Compound & Space group & Theory & Result & lab value \\
\hline
monoclinic ZnWO$_{4}$ & - & r²SCAN & lattice thermal conductivity along a at 300 K by the Boltzmann equation in r2SCAN 4.18 W/(m K); lattice thermal conductivity along b at 300 K by the Boltzmann equation in r2SCAN 2.59 W/(m K); lattice thermal conductivity along c at 300 K by the Boltzmann equation in r2SCAN 6.39 W/(m K); free path beyond which half of the heat is carried at 300 K by the Boltzmann equation in r2SCAN 12.2 nm; mean lattice thermal conductivity with one isotope of each element at 300 K by the Boltzmann equation in r2SCAN 4.41 W/(m K); share of the heat-carrying phonons' scattering that is by four-phonon collisions at 300 K by the Boltzmann equation in r2SCAN 8.0 % & thermal conductivity = 4.76 W/(m K) (along a, 300 K, steady-state longitudinal heat flow), thermal conductivity = 4.54 W/(m K) (along c, 300 K, steady-state longitudinal heat flow) \\
Li$_{5}$ReN$_{4}$ & No. 59 & r2SCAN+rVV10 & magnetic moment 0.00 μB per atom & - \\